hexagonal CuFeO2 by r²SCAN+U → mean atomic volume 11.4 Å3/atom; vs lab value: volume = 11.42 Å³/atom (diffraction)
lutetium iodide LuI3 (R-3c) by DFT-r2SCAN → mean atomic volume 40.4 Å3/atom
scheelite-type PbWO4, temperature: 900, bands: hse06, carriers: electrons, doping: 19 by r²SCAN's bands fitted to HSE06's (with spin-orbit coupling) → HSE06+SOC band gap of the bands used 4.17 eV
HgGe2O5 (Pbam) by DFT-HSE06 → computed energy gap 2.39 eV
CuAu-ordered GaAlN2 (P-4m2), temperature: 300, grain: 20 by DFT-r2SCAN → c-axis phonon thermal conductivity κph at T = 300 K (Boltzmann transport equation, r²SCAN meta-GGA) 118.59 W/(m K)
ordered Hf0.25Ti0.75O2 (P-4m2), gap: G0W0 by G0W0@r²SCAN → computed lowest direct QP bandgap (G0W0, before subtracting the exciton binding energy) 4.08 eV
rubidium praseodymium cadmium sulfide RbPrCdS3 (Cmcm) by r²SCAN+rVV10 → maximum zone-center phonon frequency without the nonanalytic correction 296 1/cm, wavenumber of the most intense Raman band 285 1/cm, dS/dΩ of the strongest Raman line with ω > 50 cm⁻¹ 329.4 10⁻⁹ per cm and steradian, strongest-peak-to-total Raman area ratio A_peak/A_total 50 %, total Raman dS/dΩ (non-LO modes with ω > 50 cm⁻¹) 657.8 10⁻⁹ per cm and steradian
GaMo2O6 (Pc) by r²SCAN+U → mean atomic volume 10.9 Å3/atom
holmium tantalum carbide HoTaC2 (R-3m) by DFT-r2SCAN → formation energy from the elements -0.69 eV per atom
aluminum phosphide AlP (P42/mnm), carriers: holes, per-atom: 0.05 by DFT-r2SCAN → superconducting Tc at 0.05 holes/atom (r2SCAN) 0.1 K, anisotropic Tc at a doping of 0.05 holes per atom (r2SCAN) 0.2 K, electron-phonon coupling strength calculated with r2SCAN at a hole concentration of 0.05 per atom 0.31, r2SCAN ωln for hole doping of 0.05 per atom 23.7 meV
vanadium tungsten oxide VWO4 (I41md), double counting: following, bands: r2scan, kelvin: 600, wavelength: 633 by r²SCAN+DMFT at 600 K with no U on the anions → R(633 nm) from DMFT 22 %, α_DMFT(λ = 633 nm) 18.4 per μm, photon energy at α = 5 × 10⁴ cm⁻¹ for an insulator in DMFT 1.1 eV, fraction of incident solar energy absorbed by the 200 nm insulating layer in DMFT 79 %
neodymium gadolinium oxide NdGdO3 (Pna21) by HSE06, on the structure from r²SCAN, of the electrons alone, at long wavelengths → optical index n 2.008, optical birefringence 0.052